Computed values

compound & symmetry & method & volume [Å^3/atom] & measured \\
\hline
cubic zirconium carbide & - & r2SCANh & 13 & volume 12.98 Å³/atom (298 K, diffraction) \\
ZnTe & F-43m & r2SCAN & 29 & volume 28.22 Å³/atom (diffraction) \\
La₄InSbS₉ & P4₁2₁2 & BLYP & 28 & volume 24.90 Å³/atom (293 K, diffraction) \\
PdPb2 & I4/mcm & revPBE & 25 & volume 22.95 Å³/atom (diffraction) \\
Bi12SiO20 & I23 & LAK & 17 & volume 15.63 Å³/atom (diffraction) \\
Cr₂O₃ (chromia) & R3̄c & vdW-DF3-opt2 & 9 & volume 9.66 Å³/atom (diffraction) \\
α-gadolinium dicarbide & - & HSE06 & 14 & - \\
NASICON-type RbTi₂(PO₄)₃ & - & PBE0 & 13 & volume 12.97 Å³/atom (295 K, diffraction) \\
monoclinic HfO2 & P21/c & AM05 & 11 & volume 11.53 Å³/atom (diffraction) \\
PbCl2-type thorium disulfide & Pnma & PBEsol & 22 & volume 22.29 Å³/atom (diffraction) \\
C40 vanadium disilicide & P6₄22 & HSEsol & 12 & volume 12.82 Å³/atom (diffraction) \\
alpha-lithium oxide & - & MACE-MPA-0 (a learned potential that was trained on PBE), at its own relaxed structure and not DFT's & 8 & volume 8.19 Å³/atom (diffraction) \\